compound; symmetry; system; measured; method; result
CuKrI; P4/nmm; -; -; r2SCAN, of the electrons alone; "n 1.866; Δn 0.264"
NbRhP; Pnma; -; -; r2SCAN; ΔH_f -0.97 eV per atom
TlCaI3; Cmcm; -; -; r2SCAN+rVV10; "ρ_calc 4.27 g/cc; energy above the lowest-energy combination of other phases 344 meV per atom; atomization energy per atom 2.85 eV per atom"
La₃Si₂; P4/mbm; (201)-oriented surface; -; PBE; E_vac − E_F 3.04 eV
NaMoO₃; Pm3̄m; -; -; r2SCAN+U; "largest atomic magnetic moment 0.40 Bohr magnetons; magnetisation μ_0M 0.00 T; absolute DOS spin polarization at E_F 0.0 %; energy of the lowest non-ferromagnetic order relative to the ferromagnetic state -9 meV per magnetic atom"
20-nm-thick silicon film containing 1×10²¹ phosphorus atoms/cm³ on a wafer with 1×10¹⁷ boron atoms/cm³ after heat treatment at 1250 °C for 0.0036 seconds; -; -; -; VASP (r2SCAN) with the Fermi model; "drive-in 17.3 nm; sheet resistance R_s 177 Ω/sq; profile abruptness at X_j 1.13 nm/decade; active surface doping concentration 33.8 10¹⁹ cm⁻³"
C14 Laves phase ThTc₂; -; -; -; PBE; "ρ_calc 12.16 g/cc; energy above the lowest-energy combination of other phases -36 meV per atom; atomization energy per atom 6.82 eV per atom; density of states at the Fermi level 0.84 per eV per atom"
Na₃PO₄; R3c; element: Na, temperature: 800, vacancies: 2; -; PET-MAD, by classical dynamics; Arrhenius barrier E_act for Na diffusion at a vacancy fraction of 2% on Na sites, by MD with a universal ML force field 0.46 eV
Ba₃Sc₄O₉; R3̄; -; -; r2SCAN; "ρ_calc 5.31 g/cc; energy above the lowest-energy combination of other phases -14 meV per atom; atomization energy per atom 6.50 eV per atom"
BaCa(NO₃)₄; I4̄; -; -; r2SCAN; mean atomic volume 13.3 Å³ per atom
SrHI; P4/nmm; -; density = 4.43 g/cm³ (PbClF type, 298 K); vdW-DF-cx; "ρ_calc 4.78 g/cc; energy above the lowest-energy combination of other phases -49 meV per atom"
TiV2Ru5Ge2; P4/nmm; -; -; r2SCAN; total magnetic moment per atom 0.00 μB/atom
DyIrSi; Pnma; -; -; r2SCAN; "ρ_calc 11.92 g/cc; energy above the lowest-energy combination of other phases -24 meV per atom; density of states at the Fermi level 0.34 per eV per atom"
trigonal Li₂ZrF₆; -; -; -; HSE06; calculated band gap 9.04 eV
negatively charged NV center in diamond with cap and side silicon atoms at a strain of (+1, +0.5, 0)%; -; -; -; our DFT code (PBE, 216 sites); "axial zero-field splitting (ZFS) constant D 2182 MHz; E 43.9 MHz; ¹³C hyperfine dipole–dipole term b at the C1 position 22.1 MHz"
MOF-74(Mg) with 1 out of 6 Mg atoms replaced by Ni and H on the aromatic rings; -; -; -; r2SCAN-D4; "E_b(PH₃) 91.4 kJ/mol; mass density (ρ) 0.963 g/cc; largest included sphere D_i 11.4 Å; limiting pore diameter 10 Å"
Ba₃SnO; Imma; -; Ba3SnO (Pm-3m): volume = 32.34 Å³/atom (diffraction); r2SCAN+rVV10; mean atomic volume 32.1 Å³ per atom
GeRu₂Mo₄Se₈; P1̄; -; -; r2SCAN+rVV10; "ρ_calc 7.17 g/cc; atomization energy per atom 4.68 eV per atom; density of states at the Fermi level 0.519 per eV per atom"
CH₂-bridged silicon dimer functionalized with H₃CO (left) and NH₂ (right); -; -; -; Quantum ESPRESSO (PBE, equivalent core); "Si 2p binding energy shift of the left atom 1.17 eV; shift in 2p binding energy of the Si atom on the right 0.74 eV"
La3Pt4Cu4; Immm; -; -; r2SCAN; mean atomic volume 19.4 Å³ per atom
ZnSe grown at 700 °C (anion share 1) with Li at a doping level of 10^15.9 cm⁻³; -; -; -; HSE (33% exact exchange) defect energies with mass action; "log10 of the free hole concentration p in cm⁻³ 15.89; log₁₀ of the concentration of compensating charges in cm⁻³ 12.91; thermodynamic supersaturation -0.933 eV"
Ca₃La₈N₉H₂; C2/m; (205̄)-oriented surface; -; r2SCAN+rVV10; surface energy per unit area 0.90 J m⁻²
BaTiO₃; Pbcm; spin-paired calculation; BaTiO3 (P4mm): formation enthalpy = -1660 kJ/mol, or -3.441 eV/atom (298 K, Barin's thermochemical tables); r2SCAN+rVV10; ΔH_f -3.35 eV per atom
Pt₅Si₂; I4/mcm; (114)-oriented surface; -; r2SCAN; E_vac − E_F 5.20 eV
Hf₂S; P6₃/mmc; -; -; r2SCAN+rVV10; total magnetic moment per atom 0.00 μB/atom
Mg₃Co₂O₆; C2/m; (101̄)-oriented surface, spin-paired calculation; -; r2SCAN; surface energy per unit area 1.33 J m⁻²
RaSrNi2Si2; C2221; (100) surface, no spin; -; r2SCAN; surface energy per unit area 0.54 J m⁻²
YSbS; I4/mmm; (101)-oriented surface; -; r2SCAN+rVV10; E_vac − E_F 4.76 eV
Lu2CdS4; Pnma; no spin; Lu2CdS4 (Fd-3m): band gap = 2.5 eV (powder, 300 K, optical); r2SCAN+rVV10; calculated smallest direct gap 2.64 eV
TaNbC2; R-3m; -; -; r2SCAN; mean atomic volume 11.2 Å³ per atom
BaCa(OCN)4; I-4; -; -; r2SCAN; ΔH_f -1.17 eV per atom
RaAl₂Ge₂; P4/nmm; (101)-oriented surface; -; r2SCAN; E_vac − E_F 2.62 eV